DFT results

Calculations on TiP-type zirconium monoarsenide in P63/mmc, no. 194 with GGA-PBEsol yield a bulk resistivity at room temperature of 30.4 μΩ-cm. In experiments on ZrAs (P63/mmc), the resistivity is 393 μΩ cm (powder, 300 K, four-lead).
With r²SCAN, we obtain for C15 ZrMo2 a bulk resistivity at room temperature of 13.1 μΩ-cm.
Calculations on B2 YZn ((001) in-plane biaxial strain of +2%, no out-of-plane cell relaxation) with r²SCAN yield a bulk resistivity at room temperature of 38.6 μΩ-cm. When unstrained YZn (β' (ordered beta-brass type), Pm-3m) is measured, the resistivity is 30 μΩ cm (single crystal, 298 K, approximate value).
Calculations on hexagonal close-packed lutecium (ε_[0001] = +1%, uniaxial) with r²SCAN yield a bulk resistivity at room temperature of 55.4 μΩ-cm. Experimentally, unstrained Lu (P63/mmc) has a resistivity of 58.2 μΩ cm (polycrystal, 295 K, handbook value).
Calculations on TaAs2 in I4/mmm with r²SCAN yield a bulk resistivity at room temperature of 17.0 μΩ-cm.
Calculations on β-lithium aluminide in Fd-3m, no. 227 ((001)-plane biaxial strain: -2%) with r²SCAN (remark: doubtful) yield a bulk resistivity at room temperature of 33.9 μΩ-cm. Measurements on unstrained LiAl (Fd-3m) find a resistivity of 21 μΩ cm (295 K).
With GGA-PBEsol, we obtain for molybdenum ((001)-plane biaxial strain: +0.8%) a bulk resistivity at room temperature of 5.6 μΩ-cm. Experiment gives unstrained Mo (Im-3m) a resistivity of 5.2 μΩ cm (293 K).
With GGA-PBEsol, we obtain for iridium(IV) oxide in P42/mnm, no. 136 ((001)-plane biaxial strain: -2.4%) a bulk resistivity at room temperature of 7.2 μΩ-cm. In experiments on unstrained IrO2 (rutile, P42/mnm), the resistivity is 49 μΩ cm (300 K).
Calculations on copper (at 4 GPa) with r²SCAN yield a bulk resistivity at room temperature of 1.6 μΩ-cm. In the lab, Cu (Fm-3m) at ambient pressure shows a resistivity of 1.67 μΩ cm (293 K, bulk).
Calculations on WMoCSi in P3m1, no. 156 with r²SCAN yield a bulk resistivity at room temperature of 23.1 μΩ-cm.
With GGA-PBEsol, we obtain for AlB2-type magnesium diboride (ε_[11-20] = -0.5%, uniaxial) a bulk resistivity at room temperature of 5.8 μΩ-cm. In the lab, unstrained MgB2 (P6/mmm) shows a resistivity of 14.4 μΩ cm (polycrystal, 300 K, fully dense, minor MgO, four-probe).
Calculations on rock-salt zirconium(IV) carbide ((001)-plane biaxial strain: +0.75%) with GGA-PBEsol yield a bulk resistivity at room temperature of 17.1 μΩ-cm. In experiments on unstrained ZrC (Fm-3m), the resistivity is 42 μΩ cm (298 K).
With GGA-PBEsol, we obtain for B2 ScRu a bulk resistivity at room temperature of 7.9 μΩ-cm.
Calculations on Pd2CuAu in P3m1 (on the lattice of Pd2CuIn) with GGA-PBEsol yield a bulk resistivity at room temperature of 12.3 μΩ-cm.
With r²SCAN, we obtain for fluorite-type AuGa2 ((001)-plane biaxial strain: +1.5%) a bulk resistivity at room temperature of 10.4 μΩ-cm. When unstrained AuGa2 (Fm-3m) is measured, the resistivity is 13 μΩ cm (295 K, quoted from Jan et al.).
With r²SCAN, we obtain for HfN in P63/mmc a bulk resistivity at room temperature of 17.1 μΩ-cm. In the lab, HfN (fcc, Fm-3m) shows a resistivity of 33 μΩ cm.